Calculated properties

Task: estimate the r2SCAN result for MoNi₄Cu₂Tl (I4̄m2).
Answer: ΔHf 0.06 eV/atom

Task: estimate the r2SCANh result for Zn₈Ta₇O₂₄(PO₄) (Pm).
Answer: ΔHf -2.47 eV/atom

Task: estimate the r2SCAN+rVV10 result for KTcN₂ (Cmce).
Answer: ΔHf -0.33 eV/atom

Q: What does r2SCAN give for Y₂ReO₆ (P4₂/mnm)?
A: The ΔHf is -2.90 eV/atom.

Q: What does r2SCAN give for ErPt (Pnma) (spin-paired calculation)?
A: The ΔHf is -1.44 eV/atom.
As measured, ErPt (Pnma) has a formation enthalpy of -237 kJ/mol (powder, direct synthesis calorimetry).

Task: estimate the r2SCAN+rVV10 result for CsZr6GaSi9Te2 (P-4m2).
Answer: ΔHf -0.80 eV/atom

Q: What does r2SCAN give for Th₈Zn₅Ga₃Si₁₀ (Amm2)?
A: The ΔHf is -0.60 eV/atom.

Q: What does r2SCAN give for Si₂OSeS₂ (P4̄n2)?
A: The ΔHf is -1.21 eV/atom.